Calculations on AlGaIn2O6 (P-6m2, #187) (biaxial ε∥ = +2%, (11-20) plane) with LDA yield an electron effective mass m* of 0.23 m0.
With PBE+D3(BJ), we obtain for BiAuF4 (Cmmm, #65) a unit cell dimension a of 7.514 Å, a length of lattice vector b of 8.247 Å, a c of 3.763 Å, a crystallographic density Dx of 6.864 g/cm³ and a mean NN distance of 2.301 Å.
With GGA-PBE, we obtain for MgSiN2 (R3m, #160) (biaxial ε∥ = -3%, (0001) plane) a total energy per atom referenced to zero strain of 25.54 meV/atom and an average in-plane normal stress (+ tensile, − compressive) of -12.88 GPa.
Calculations on HfMoSi (Pnma) with AM05 yield a V/N of 16.2 Å³/atom.
Calculations on MoTiNbN3 (Amm2, #38) (biaxial ε∥ = +1.6%, (001) plane) with r²SCAN yield a distance from Nb to its farthest first-shell neighbor of 2.223 Å and a (001) out-of-plane strain of -0.741 %.
With LDA, we obtain for WSnO5 (I4mm, #107) a crystallographic density Dx of 4.944 g/cm³, a mean NN distance of 1.851 Å, a unit cell dimension a of 5.269 Å, a c of 9.255 Å and a mean distance between the tin site and the 5 closest atoms of 1.973 Å.
Calculations on InKOSe (Pmm2, #25) (uniaxial strain ε = -2.4% along [100]) with GGA-PBEsol yield a distance from In to its farthest first-shell neighbor of 2.112 Å and a mean transverse normal strain of 0.531 %.
With GGA-PBEsol, we obtain for BiNaS2 (I41/amd, #141) (biaxial ε∥ = +3%, (001) plane) an electron effective mass m* of 0.16 m0.
With r²SCAN+D3(BJ)-ATM, we obtain for SbI3Cl8 (P-1, #2) (uniaxial strain ε = +1% along [100]) (remark: without LO-TO splitting) a highest phonon wavenumber at q = 0 (without LO–TO splitting) of 356 cm^-1.
Calculations on AlCo2Ti (P4/mmm, #123) (biaxial ε∥ = +2%, (001) plane) with SevenNet-l3i5 (machine-learned potential) yield a total energy per atom referenced to zero strain of 4.756 meV/atom and an average in-plane normal stress (+ tensile, − compressive) of 3.117 GPa.
With revPBE, we obtain for CrNiAs (P-62m) (+6.75% shear strain between [11-20] and [1-100]) a density of electronic states g(E) within roughly 0.2 eV on either side of the Fermi level of 0.372 states/eV per atom, a spin polarisation of the electronic states near the Fermi level of 15.49 %, a maximum local spin moment of 3.414 μ_B, a total energy per atom referenced to zero strain of 11.72 meV/atom and a tangential stress of 3.847 GPa. Experimentally, unstrained CrNiAs (P-62m) has an ordered moment of 1.25 μB (powder, for Cr, neutron diffraction).
Calculations on Bi2Pd2Ba (P4/mmm, #123) with MACE-MPA-0 (machine-learned potential) (remark: doubtful: it relaxed to a cell whose proportions differ from the given one's by over 8%) yield a V/N of 28.6 Å³/atom.
With GGA-PBE, we obtain for Ru6TiGe3Si3 (P3m1, #156) a net spin moment of 0.09 μB/atom.
With GGA-PBEsol, we obtain for TlPO3 (P-421c, #114) (uniaxial strain ε = +1% along [001]) a mh* (harmonic average over directions) of 1.270 m0, a total energy per atom referenced to zero strain of 0.015 meV/atom and a uniaxial stress σ (positive in tension) of 0.191 GPa.
With WC, we obtain for NaCl-type SrS an electron effective mass m* of 0.39 m0.
Calculations on PtNi3Ge4 (Pm) with GGA-PBE yield a V/N of 14.6 Å³/atom.
With HSE06, we obtain for InGa2B3N6 (R3, #146) (pressure: 3 GPa) a theoretical minimum direct energy gap of 2.983 eV.
With HSE06@PBE, we obtain for ordered Hf0.5Zr0.5O2 (P-4m2, #115) (under +1.5% shear between [001] and [110]) a theoretical electronic band gap of 6.30 eV.
With GGA-PBEsol, we obtain for InP (biaxial ε∥ = +3%, (001) plane) a total energy per atom referenced to zero strain of 11.35 meV/atom and an average in-plane normal stress (+ tensile, − compressive) of 2.456 GPa.
Calculations on Ti (Im-3m, #229) with GGA-PBEsol (remark: doubtful) yield a mean NN distance of 2.778 Å and a mean distance between the titanium site and the 8 closest atoms of 2.778 Å.
Calculations on TiHfSr2O6 (P4/mmm, #123) (pressure: 5 GPa) with GGA-PBE yield a relative change in volume ΔV/V0 of -2.825 %.
Calculations on ordered InSe0.5S0.5 (Pm, #6) (biaxial ε∥ = +2.4%, (001) plane) with PBE+D3(BJ) yield a unit cell dimension a of 7.016 Å, a length of lattice vector b of 4.054 Å, a c of 16.21 Å, a crystallographic density Dx of 4.956 g/cm³, a mean NN distance of 2.605 Å and a shortest S–neighbor distance in the first coordination shell of 2.559 Å.
With LAK, we obtain for AlGaIn2Sb4 (P3m1, #156) (remark: doubtful: the cell isn't fully relaxed) a V/N of 34.1 Å³/atom.
Calculations on BiFeSrBaO6 (F-43m, #216) (pressure: 8 GPa) with revTPSS (remark: not the ground state) yield a maximum local spin moment of 2.453 μ_B.
With LDA, we obtain for WGeSi (Cm, #8) (biaxial ε∥ = -1%, (001) plane) a density of electronic states g(E) within roughly 0.2 eV on either side of the Fermi level of 0.200 states/eV per atom.
Calculations on ordered NiGe0.25Si0.75 (R3, #146) (biaxial ε∥ = -2.25%, (10-10) plane) with PET-OMat-S (machine-learned potential) yield a total energy per atom referenced to zero strain of 6.518 meV/atom and an average in-plane normal stress (+ tensile, − compressive) of -3.840 GPa.
With GFN1-xTB (tight binding), we obtain for ordered Ge0.2Si0.8 (R3m, #160) an electron effective mass m* of 0.35 m0.
Calculations on PbTl4Te3 (I4/mcm, #140) (biaxial ε∥ = +2.25%, (001) plane) with r²SCAN yield a V/N of 34.3 Å³/atom. Measurements on unstrained PbTl4Te3 (I4/mcm) find a volume of 31.96 Å³/atom (diffraction).
With GGA-PBE, we obtain for Mn6InSb (P-6m2) (spins ferromagnetic) a V/N of 13.8 Å³/atom.
With GGA-PBE, we obtain for B2NP (P3m1, #156) a ΔEf of -0.29 eV per atom.
With MACE-MPA-0 (machine-learned potential), we obtain for L12 PtAu3 (Pm-3m) (-1% uniaxial strain along [111]) a V/N of 17.4 Å³/atom.
Calculations on hexagonal La2O3 (P-3m1) with GGA-PBEsol yield a unit cell dimension a of 3.905 Å, a c of 6.036 Å, a crystallographic density Dx of 6.789 g/cm³, a mean NN distance of 2.418 Å, a shortest La–neighbor distance in the first coordination shell of 2.348 Å and a distance from La to its farthest first-shell neighbor of 2.697 Å. Measurements on it find a = 3.938, c = 6.142 Å (hexagonal) and a density of 6.51 g/cm³ (theoretical full density).